DFT results

Crystal & Symmetry & System & measured & Functional & Remark & ω_max(Γ) [cm-1] \\
\hline
Mg6GeO8 & Fm-3m & (001)-plane biaxial strain: -4.5% & - & r²SCAN & without LO-TO splitting & 676 \\
CaTl2SnSe4 & I-42m & - & - & PBE0-1/3 & without LO-TO splitting & 248 \\
ordered ZrS0.75Se0.25Te & P3m1 & - & - & r2SCAN+rVV10 & without LO-TO splitting & 294 \\
InCl & Cmcm & (001)-plane biaxial strain: +0.75% & - & r²SCAN & without LO-TO splitting & 133 \\
V4SiSe8 & F-43m & - & - & PBEsol & without LO-TO splitting & 377 \\
PdSe2 & P21/c & - & PdSe2 (orthorhombic puckered pentagonal layered, Pbca): highest zone-centre phonon 271.5 cm⁻¹ (300 K, Raman) & rVV10 & without LO-TO splitting & 230 \\
CaPt3P & P4mm & - & - & PBEsol & without LO-TO splitting & 459 \\
wurtzite-derived Zn2PN3 & - & uniaxial strain ∥ [100]: +1% & - & PBEsol & without LO-TO splitting & 965 \\
Sc2GeSb2Te7 & P-3m1 & - & - & LDA & without LO-TO splitting & 241 \\
ordered GaP0.75As0.25 & R3m & - & - & r²SCAN & without LO-TO splitting & 382 \\
ZnAu2Al & P63/mmc & - & - & PET-OMat-S (machine-learned potential) & without LO-TO splitting & 277 \\
ScMnCo4 & F-43m & constrained to the YMnCo4 lattice & - & SevenNet-0 (machine-learned potential) & without LO-TO splitting & 318 \\
Ga5As2Sb3 & I-4m2 & - & - & PBEsol & without LO-TO splitting & 247 \\
PbSi5C6 & C222 & - & - & r²SCAN & without LO-TO splitting & 837 \\
Ag2Pt3Zn & P4/mmm & - & - & PET-OMat-S (machine-learned potential) & without LO-TO splitting & 207 \\
CaZnF4 & I41/a & - & highest zone-centre phonon 474 cm⁻¹ (scheelite, single crystal, 300 K, Raman scattering) & r²SCAN & without LO-TO splitting & 481 \\
CdIn2GeO6 & R-3 & - & - & PET-MAD-S 1.6 (machine-learned potential) & without LO-TO splitting & 689 \\
MoFe2Rh & I4/mmm & - & - & MACE-MPA-0 (machine-learned potential) & without LO-TO splitting & 195 \\
ordered SnPtS3.5Te0.5 & Cm & +5.4% [001]/[010] shear strain & - & PBEsol & without LO-TO splitting & 334 \\
ordered Cs0.75Rb0.25AsH & P1 & pressure: 1 GPa & - & HSE06 & without LO-TO splitting & 2039 \\
PdGa & Pm-3m & - & - & WC & without LO-TO splitting & 151 \\
ordered Ag2S0.5Se0.5 & P4mm & - & - & PBEsol & without LO-TO splitting & 283 \\
Si3C & C2/m & (001)-plane biaxial strain: -1.5% & - & PET-OMat-S (machine-learned potential) & without LO-TO splitting & 690 \\
BaYBS4 & C2/m & - & - & PBEsol & without LO-TO splitting & 890 \\